Simulation summary

formula & space group & system & method & remark & calculated band gap [eV] & experiment \\
\hline
ScIn$_{2}$N$_{3}$ & P3m1, #156 & - & DFT (PBEsol) & - & 0.68 & - \\
YNb$_{2}$Ru$_{3}$ & P4/mmm, #123 & (110) surface plane, 6.7 Å thick layer & r2SCAN+SOC & - & 0.00 & - \\
Ti2MoGe6 & C222 & (001) surface, 20.1 Å film & HSE06 hybrid DFT & - & 0.00 & - \\
Ir$_{3}$Co & I4/mmm, #139 & - & r2SCAN-L & - & 0.00 & - \\
FeCoPtNi & I$\bar{4}$m2, #119 & (100) surface plane, 7.3 Å thick layer & HISS & - & 0.00 & - \\
baryte (barium sulfate) & - & - & DFT (PBEsol) & - & 6.20 & - \\
Tl$_{2}$ReCl$_{2}$Br$_{4}$ & C2/m, #12 & (110) surface plane, 17.2 Å thick layer & HISS & not the ground state & 3.10 & - \\
Zr$_{5}$AlPb$_{2}$ & I4/mcm, #140 & (101) surface plane, 9.9 Å thick layer & DFT (PBEsol) & - & 0.00 & - \\
Ti$_{2}$Co$_{3}$NiSi$_{2}$Ge$_{2}$ & C2, #5 & - & r2SCAN+rVV10 & - & 0.00 & - \\
Zr$_{3}$Pt$_{3}$AlGa$_{2}$ & Amm2, #38 & - & DFT-LDA & - & 0.00 & - \\
KGeTe$_{3}$ & P$\bar{1}$, #2 & (001) surface plane, 13.0 Å thick layer & HSE06 hybrid DFT & - & 0.92 & - \\
epsilon-indium monoselenide & P$\bar{6}$m2, #187 & ultrathin sheet, 1L & rev-vdW-DF2 & - & 1.49 & InSe (P-6m2): optical gap 1.9 eV (film, 2 layers, 300 K, photoluminescence) \\
TaNb$_{2}$W$_{8}$ & C2/m, #12 & (100) surface plane, 7.8 Å thick layer & HSE06 hybrid DFT & - & 0.00 & - \\
CuSbSe & Pmn2$_{1}$, #31 & - & r2SCAN meta-GGA & - & 0.00 & - \\
W$_{2}$Al$_{5}$ & P4/mbm, #127 & (100) surface plane, 13.7 Å thick layer & HISS & - & 0.00 & - \\
AgHS & Ama2 & (110) surface, 8.6 Å film & HSE06 hybrid DFT & - & 2.78 & - \\
titanium diselenide (TiSe$_{2}$) & Fd$\bar{3}$m, #227 & (001) surface plane, 5.0 Å thick layer & HISS & - & 1.52 & bulk TiSe2 (1T, normal state (1x1x1), P-3m1): band gap 0.07 eV (300 K, earlier equilibrium experiments) \\
Ti$_{3}$Ir$_{2}$In$_{3}$ & P$\bar{6}$2m, #189 & - & HSE06 hybrid DFT & - & 0.00 & - \\
Zn$_{2}$In$_{3}$ & P4/mbm, #127 & (100) surface plane, 3.6 Å thick layer & HSE06 hybrid DFT & - & 0.00 & - \\
SnPt2STe5 & Cm & - & HSE03 & - & 0.00 & - \\
Sn4RuP4 & P1 & - & MS-PBEl & - & 0.85 & - \\
Ag3Al7 & - & (110) film, about 12 Å thick ({551} on the underlying cubic axes) & DFT (PBEsol) & - & 0.00 & - \\
FeNi$_{6}$ & R$\bar{3}$, #148 & (11$\bar{2}$0) surface plane, 9.8 Å thick layer & r2SCAN+rVV10 & - & 0.00 & - \\
Mg$_{2}$SeI$_{2}$ & P$\bar{3}$m1, #164 & - & HISS+SOC & - & 3.45 & - \\
Nb$_{3}$W$_{4}$Mo$_{4}$ & - & (100) surface slab, slab thickness of about 14 Å, surface indexed in the ordered cell & DFT-LDA & - & 0.00 & - \\
BaPdO$_{3}$ & C2/m, #12 & (010) surface plane, 11.3 Å thick layer & HSE06 hybrid DFT & - & 2.77 & - \\
TaNi$_{2}$P$_{2}$ & - & (11$\bar{2}$0) surface slab, slab thickness of about 15 Å, surface indexed in the ordered cell & r2SCAN meta-GGA & - & 0.00 & - \\
HfZr$_{2}$PtAuNiAl$_{3}$ & Imm2, #44 & - & HSEsol & - & 0.00 & - \\
TaMoN & P4/nmm, #129 & (110) surface plane, 8.7 Å thick layer & HSE12s & - & 0.00 & - \\
Bi$_{4}$STe$_{5}$ & Cm, #8 & - & r2SCAN+D3(BJ) & - & 0.70 & - \\
LaYAu$_{2}$Ge$_{2}$ & Imm2, #44 & - & HSE12s & - & 0.00 & - \\
La$_{2}$PbI$_{2}$ & C2/m, #12 & - & r2SCAN+rVV10 & - & 0.48 & - \\